First-principles data

## hexagonal BeZn2SeTe2 (P63mc, #186)
GGA-PBEsol results
remark: without LO-TO splitting
highest zone-center phonon: 515 cm⁻¹

## TaCr2N (Cmmm)
SevenNet-l3i5 (machine-learned potential) results
remark: doubtful: it relaxed to a cell whose proportions differ from the given one's by over 8%; without LO-TO splitting
highest zone-center phonon: 502 cm⁻¹

## trigonal Sr2CN2F2 (P-3m1, #164), -1% uniaxial strain along [1-100]
SevenNet-l3i5 (machine-learned potential) results
remark: without LO-TO splitting
highest zone-center phonon: 2138 cm⁻¹

## tetragonal BaAgZnGa2 (I-4m2, #119)
PET-MAD-S 1.6 (machine-learned potential) results
remark: without LO-TO splitting
highest zone-center phonon: 160 cm⁻¹

## orthorhombic AgSn2Te3 (Immm, #71)
r2SCAN meta-GGA results
remark: without LO-TO splitting
highest zone-center phonon: 119 cm⁻¹

## rhombohedral CdZn4Se4Te (R3m, #160)
Stillinger-Weber (force field) results
remark: without LO-TO splitting
highest zone-center phonon: 326 cm⁻¹

## A15 Ta3Au
GGA-PBEsol results
remark: without LO-TO splitting
highest zone-center phonon: 203 cm⁻¹

## germanium-III, -1.5% biaxial strain in the (001) plane
GGA-PBEsol results
remark: without LO-TO splitting
highest zone-center phonon: 292 cm⁻¹
experiment: unstrained Ge (diamond type, Fd-3m): highest zone-centre phonon 301 cm⁻¹ (Raman scattering)

## cubic AgCoP (F-43m, #216), on the lattice of RhCoP
GGA-PBEsol results
remark: without LO-TO splitting
highest zone-center phonon: 389 cm⁻¹

## rhombohedral Sn2Pb3Se2Te3 (R3m, #160)
PET-OMat-S (machine-learned potential) results
remark: without LO-TO splitting
highest zone-center phonon: 147 cm⁻¹

## hexagonal tungsten disilicide (P6222, #180), -1% uniaxial strain along [1-100]
GGA-PBEsol results
remark: without LO-TO splitting
highest zone-center phonon: 424 cm⁻¹
experiment: WSi2 (I4/mmm): highest zone-centre phonon 450 cm⁻¹ (film, Raman scattering)

## trigonal tantalum hemicarbide (Ta2C) (P-31m, #162)
r2SCAN meta-GGA results
remark: without LO-TO splitting
highest zone-center phonon: 681 cm⁻¹

## monoclinic CsHSe (P21/m, #11)
GGA-PBEsol results
remark: without LO-TO splitting
highest zone-center phonon: 2295 cm⁻¹

## Sc2YAl2N5 (R3m)
r2SCAN meta-GGA results
remark: without LO-TO splitting
highest zone-center phonon: 720 cm⁻¹

## cubic titanium diselenide (TiSe2) (Fd-3m, #227)
r2SCAN meta-GGA results
remark: without LO-TO splitting
highest zone-center phonon: 309 cm⁻¹

## monoclinic PtAgCu2 (P2/m, #10)
EAM (force field) results
remark: without LO-TO splitting
highest zone-center phonon: 249 cm⁻¹

## Ba2LaTaO6 (C2/m), at 10 GPa
PET-MAD-S 1.6 (machine-learned potential) results
remark: without LO-TO splitting
highest zone-center phonon: 826 cm⁻¹

## monoclinic Hf3ZrS8 (P2/m, #10)
GGA-PBEsol results
remark: without LO-TO splitting
highest zone-center phonon: 415 cm⁻¹

## CsHO (Cmc21), on the lattice of RbHO
GGA-PBEsol results
remark: without LO-TO splitting
highest zone-center phonon: 3123 cm⁻¹

## rhombohedral Pb2SnBr6 (R-3m, #166), at 4 GPa
DFT-LDA results
remark: without LO-TO splitting
highest zone-center phonon: 186 cm⁻¹

## monoclinic Co2NiAl3 (C2/m, #12), -4.5% biaxial strain in the (001) plane, other dimensions held
r2SCAN meta-GGA results
remark: without LO-TO splitting
highest zone-center phonon: 497 cm⁻¹

## tetragonal BaPt2Zn2 (I4/mmm, #139)
HISS results
remark: without LO-TO splitting
highest zone-center phonon: 167 cm⁻¹

## orthorhombic KCa2TaO5 (Immm, #71)
HSE06 hybrid DFT results
remark: without LO-TO splitting
highest zone-center phonon: 755 cm⁻¹

## tetragonal YOs2GeAs (I4mm, #107)
HSE03 results
remark: without LO-TO splitting
highest zone-center phonon: 299 cm⁻¹

## LuZnAl (Imma)
GGA-PBEsol results
remark: without LO-TO splitting
highest zone-center phonon: 377 cm⁻¹

## trigonal Hf2Ti2C (P-3m1, #164)
GGA-PBEsol results
remark: without LO-TO splitting
highest zone-center phonon: 595 cm⁻¹

## monoclinic NaAuPbSe2 (P2/c, #13)
r2SCAN meta-GGA results
remark: without LO-TO splitting
highest zone-center phonon: 237 cm⁻¹

## tetragonal ZnLaRu2Ge2 (P4mm, #99)
PET-OMat-S (machine-learned potential) results
remark: without LO-TO splitting
highest zone-center phonon: 270 cm⁻¹

## GeTe2 (Pbcn), +2.25% shear strain between [100] and [001]
GGA-PBEsol results
remark: without LO-TO splitting
highest zone-center phonon: 155 cm⁻¹

## rhombohedral Ca2CdTeO6 (R3, #146)
GGA-PBEsol results
remark: without LO-TO splitting
highest zone-center phonon: 674 cm⁻¹

## cubic YAg4In (F-43m, #216)
SevenNet-l3i5 (machine-learned potential) results
remark: without LO-TO splitting
highest zone-center phonon: 218 cm⁻¹

## tetragonal AgInGeO4 (I-4, #82)
r2SCAN meta-GGA results
remark: without LO-TO splitting
highest zone-center phonon: 794 cm⁻¹